Simulation summary

We ran GGA-PBEsol on MnPt3Ni4 (space group P4/mmm) (+1% biaxial strain in the (001) plane) (remark: not the ground state) and found that its E_strain is 1.479 meV atom⁻¹ and its average in-plane stress (tensile positive) is 1.899 GPa.

We ran r²SCAN on Rb2SiSb2 (space group Ibam) and found that its hole effective mass m_h* harmonically averaged over directions is 0.717 m0, its Hill-averaged shear modulus G_H is 7.70 GPa, its Young's modulus (Voigt–Reuss–Hill average) is 20.05 GPa, its Poisson's ratio (Hill) is 0.302 and its longitudinal sound speed in the polycrystalline material is 2.704 km s⁻¹.

When tetragonal strontium trisulfide (SrS3) (space group P-421m) is calculated with B1WC, the V/N is 21.4 Å³ per atom.

When monoclinic tetrabromomethane (pressurized to 8 GPa) is calculated with r2SCAN+rVV10, the V/N is 21.6 Å³ per atom. In experiments on CBr4 (C2/c) at ambient pressure, the volume is 31.88 Å³/atom (diffraction).

When rhombohedral IrCu5 (space group R32) ((10-10) in-plane biaxial strain of -0.75%) is calculated with r²SCAN, the near-Fermi-level density of states (DOS, window half-width ≈ 0.2 eV) is 0.435 states/eV per atom, the E_strain is 1.113 meV atom⁻¹ and the average in-plane stress (tensile positive) is -1.960 GPa.

We ran HSE06 on trigonal CoAuCu4Sn6 (space group P-3m1) (pressurized to 10 GPa) and found that its calculated energy band gap is 0.00 eV.

When tetragonal Ca2HfTiO6 (space group I4/m) (pressurized to 1.5 GPa) is calculated with r²SCAN, the calculated energy band gap is 3.46 eV.

When hexagonal TiNiGe (space group P-62m) (pressurized to 5 GPa) is calculated with GGA-PBEsol, the V/N is 13.1 Å³ per atom.